Computed values

Crystal; Symmetry; Method; Result; expt.
K3Mn2F7; I4/mmm; hybrid DFT (HSE06); "HSE06 maximum zone-center phonon frequency without the non-analytical term correction 419 1/cm; integrated molar absorption coefficient of the strongest IR line at the HSE06 level 720 km/mol per formula unit; volume-normalised total infrared band strength at the HSE06 level 12.82 km/mol per Å³; HSE06 IR intensity ratio I_max/ΣI 29 %; frequency ω of the mode with the highest IR intensity at the HSE06 level 399 1/cm"; -
rhombohedral Bi2GeTe4; R-3m; hybrid DFT (HSE06); calculated electronic band gap 0.83 eV; band gap 0.2 eV
monoclinic Mg2HgTe3; Cc; DFT (r2SCAN); bulk modulus B_0 38 GPa; -
monoclinic BaRh2Si9; C2/c; DFT (r2SCAN); "mass per unit volume 4.75 g/cm^3; energy relative to competing phases 11 meV per atom; cohesion energy 4.97 eV atom⁻¹"; -